First-principles data

| crystal | space group | case | method | remark | result | measured |
|---|---|---|---|---|---|---|
| ZrScPd$_4$Zn$_6$ | I4mm, #107 | - | N12 | - | density of states within about 0.4 eV of the Fermi level 0.558 states/eV per atom | - |
| TiAl3 | Pmmm | - | PBEsol | - | electron-phonon coupling constant λ 0.289; electrons' mean free path at 300 K 7.529 nm | - |
| ZnAl$_2$GeN$_4$ | Pm, #6 | - | r2SCANh | - | computed smallest direct gap 2.853 eV | - |
| Mg$_2$FeH$_6$ | Fm$\bar{3}$m, #225 | external pressure of 10 GPa | B3LYP | - | computed band gap 4.68 eV | - |
| ordered MgS$_{0.2}$Te$_{0.8}$ | I$\bar{4}$m2, #119 | - | LDA | doubtful: it includes the strain energy of another functional's geometry | formation energy -0.95 eV per atom | - |
| RhAg$_4$ | I4/m, #87 | -1.2% axial strain in the [001] direction | PET-OMat-S (machine-learned potential) | - | volume 16.9 Å³ per atom | - |
| ordered CsCaP$_{0.5}$As$_{0.5}$ | P4mm, #99 | - | PET-MAD-S 1.6 (machine-learned potential) | - | volume 35.9 Å³ per atom | - |
| GdNbO$_4$ | P2/c, #13 | - | optB86b-vdW+U | - | largest spin moment on one atom 6.841 μB | - |
| CdInGaSe$_2$Te$_2$ | C2, #5 | -1.2% axial strain in the [001] direction | MACE-MPA-0 (machine-learned potential) | - | energy relative to the unstrained cell 0.343 meV/atom; uniaxial stress, positive in tension -0.279 GPa | - |
| IrPd$_7$ | Fm$\bar{3}$m, #225 | - | HSE06 | - | computed band gap 0.00 eV | - |
| Ni$_2$Ge | Pmmn, #59 | - | LDA | doubtful: it includes the strain energy of another functional's geometry | formation energy -0.27 eV per atom | Ni2Ge (Pnma): formation enthalpy -26.3 kcal/mol (298 K) |
| NbZrTa2N4 | Pmm2 | on the lattice of HfZrTa2N4 | r2SCAN | - | electron-phonon coupling constant λ 0.434; electrons' mean free path at 300 K 5.266 nm | - |
| ordered In$_{0.6}$Ga$_{0.4}$P$_{0.4}$As$_{0.6}$ | R3m, #160 | - | PBEsol0 | - | computed smallest direct gap 1.379 eV | - |
| RuPt$_3$ | Pm$\bar{3}$m, #221 | - | r2SCAN | - | resistivity at 300 K 10.7 μΩ cm | - |
| NiAs-type MgTe | - | +3% [1$\bar{1}$00]/[11$\bar{2}$0] shear strain | DSH | - | computed smallest direct gap 2.886 eV | unstrained MgTe (F-43m): band gap 3.6 eV |
| InAlP2 | P3m1 | +3% biaxial strain in the (0001) plane | PBEsol+D3(BJ) | - | volume 23.6 Å³ per atom | - |